DFT results

rhombohedral NaGeCl3 in R3c, No. 161, ε_biax = +2.25% in the (0001) plane; PBEsol; volume: 27.9 Å3/atom
tetragonal ZrNb3C2N2 in P4/mmm, No. 123; HSE06; volume: 11.1 Å3/atom
GaAlIn2N4 in Pc; PET-OMAD-S (machine-learned potential); volume: 13.0 Å3/atom
orthorhombic RuNiCuAl3 in Amm2, No. 38; r²SCAN+rVV10; volume: 12.9 Å3/atom
trigonal Mg3Be3Se4Te2 in P3m1, No. 156; r²SCAN; volume: 23.7 Å3/atom
LaGa2Cu3O6 in C2/m; MACE-MPA-0+D3(BJ) (machine-learned potential); volume: 13.1 Å3/atom
cubic Hf3NbC4 in Pm-3m, No. 221; HSE03; volume: 12.1 Å3/atom
tetragonal RuCuAl4 in P4/mcc, No. 124; PET-MAD-S 1.6 (machine-learned potential) (remark: doubtful); volume: 16.4 Å3/atom
Ca4BiTeSBr in I-4m2; MACE-MPA-0 (machine-learned potential); volume: 30.3 Å3/atom
TaVCSe2 in P3m1; LDA; volume: 15.2 Å3/atom
orthorhombic In3AlPAs3 in Pmm2, No. 25, external pressure of 1 GPa; HSE06; volume: 25.9 Å3/atom
trigonal Zr2MoC2N in P-3m1, No. 164; PBEsol; volume: 11.5 Å3/atom
tetragonal CaNi2GaSi in I4mm, No. 107; r²SCAN; volume: 15.9 Å3/atom
c-BAs, external pressure of 12 GPa; r²SCAN+D4; volume: 12.6 Å3/atom; vs lab value: BAs (F-43m) at ambient pressure: volume 13.63 Å³/atom (diffraction)
monoclinic In2AsSb in C2/m, No. 12; HISS; volume: 25.1 Å3/atom
Ag2SbAlTe4 in I-4; LDA; volume: 32.0 Å3/atom